DFT results

| Formula | Space group | System | Functional | Remark | Result | measured |
|---|---|---|---|---|---|---|
| Al2Cu | P-3m1 | +1.2% biaxial strain in the (0001) plane | CHGNet 0.3.0 (machine-learned potential) | - | mean atomic volume 15 A^3/atom | unstrained Al2Cu (I4/mcm): volume 14.96 Å³/atom (diffraction) |
| VSeClBr | Imm2 | - | PBE+D3(BJ) | - | computed E_gap 0.0 eV | - |
| HfZrO4 | Pc | with the lattice vectors of HfTiO4 | rSCAN | - | orientationally averaged effective hole mass (harmonic average) 1.311 m_e | - |
| AlB5N6 | P-62m | +4.5% (0001) biaxial strain | GFN1-xTB (tight binding) | - | ΔE vs. the undeformed cell 98.80 meV per atom; avg. in-plane stress (+ = tension) 31.11 GPa | - |
| SrGaSO2 | P4/mmm | - | DFT (PBE) | - | average DOS within approximately ±0.2 eV of the Fermi level 0.958 states/eV per atom | - |
| CaCH2O3Cl | C2/m | - | BLYP | doubtful | effective mass of electrons 3.53 m_e | - |
| TaMoRu3Co3 | Pm | - | DFT (PBE) | - | average DOS within approximately ±0.2 eV of the Fermi level 0.922 states/eV per atom | - |
| Mg4SSeTe2 | Aem2 | - | DFT (PBEsol) | doubtful | orientationally averaged effective hole mass (harmonic average) 0.707 m_e | - |